With DFT-PBEsol, we obtain for a two-dimensional (2D) nanosheet of Se8 Ta1 Ti1 Zr2 a mean nearest-neighbour distance of 2.587 Å, a vertical height h between the lowest and highest atoms of 3.268 Å, a cell parameter a of 7.157 Å, a cell parameter along the b axis of 12.43 Å and an average distance from the Ta site to its 6 nearest neighbors of 2.590 Å.
Calculations on As1 In2 Sb1 (Pmm2) with PET-OMAD-S+D3(BJ) (machine-learned potential) yield an E<sub>form</sub> of -0.04 eV/atom.
Calculations on TaCo2Ag (Fm-3m) with DFT-PBE yield a density of 12.26 g cm⁻³, a mean nearest-neighbour distance of 2.615 Å, a cell parameter a of 6.039 Å and an average distance from the Co site to its 8 nearest neighbors of 2.615 Å.
With DFT-r2SCAN, we obtain for B1-MoN (Fm-3m) a volume per atom of 10.1 Å^3/atom. Experiment gives MoN (P63mc) a volume of 10.01 Å³/atom (diffraction).